| formula | space group | case | theory | result | measured |
|---|---|---|---|---|---|
| akermanite dicalcium magnesium disilicate | - | - | r2SCAN0 | isotropic shear modulus 42.6 GPa; polycrystalline Young's modulus E 112 GPa; isotropic Poisson's ratio 0.315; C11 166 GPa; C12 92.3 GPa; C13 56.6 GPa | C11 = 175 GPa (295 K, piezoelectric resonance), C13 = 66 GPa (295 K, piezoelectric resonance) |
| rock-salt NbC | Fm-3m | - | BLYP | C33 578 GPa; C44 162 GPa; C66 162 GPa | C44 = 150 GPa (rock salt, single crystal) |
| monoclinic Ca5(BO3)3F | Cm, monoclinic | at the r²SCAN equilibrium geometry | r2SCAN with spin-orbit coupling | theoretical bandgap energy 4.91 eV | - |
| tetragonal Eu2ZnGe2OS6 | P-42_1m, tetragonal | - | B3LYP | theoretical smallest valence-to-conduction band separation at the same k-point 2.02 eV | band gap = 2.35 eV (powder, diffuse reflectance) |
| δ-caesium lead triiodide | Pnma, orthorhombic | geometry: r2SCAN-rVV10 | G0W0@PBE | theoretical smallest valence-to-conduction band separation at the same k-point 3.81 eV | - |
| PtCu3 | Pm-3m | - | r2SCANh | lattice parameter a 3.684 angstrom | a = 3.682 Å (ordered Cu3Au type) |
| tetragonal K2ZnSn2Se6 (potassium zinc tin selenide) | P4/ncc, tetragonal | - | DFT-LDA | lattice parameter a 7.939 angstrom; c-axis lattice parameter 19.223 angstrom | a = 8.151, c = 19.57 Å (293 K, diffraction) |
| α-Sm | R-3m | - | DFT (PBE) | lattice parameter a 3.659 angstrom; c-axis lattice parameter 26.352 angstrom | a = 3.626, c = 26.18 Å (Sm type, rhombohedral, 298 K, hexagonal axes) |
| rhombohedral La-Ir compound LaIr3 | R-3m, rhombohedral | - | HSE06 hybrid DFT | lattice parameter a 5.361 angstrom; c-axis lattice parameter 26.474 angstrom | a = 5.32, c = 26.34 Å (rhombohedral PuNi3 type, hexagonal setting, diffraction) |
| zinc-blende copper monochloride | F-43m, cubic | - | r2SCAN meta-GGA | incompressibility 58 GPa | bulk modulus = 40 GPa (cubic ZnS type, mean cation polyhedral modulus, equals crystal's by symmetry) |
| D03 Fe3Ga | Fm-3m, cubic | - | MS2 | spin magnetic moment μ_S on the iron atom 2.00 μB | ordered moment = 2.18 μB (for Fe, 298 K, site D) |
| cubic lithium iodide | Fm-3m, cubic | - | HSE06+D3 | incompressibility 26 GPa | bulk modulus = 17.1 GPa (ultrasonics) |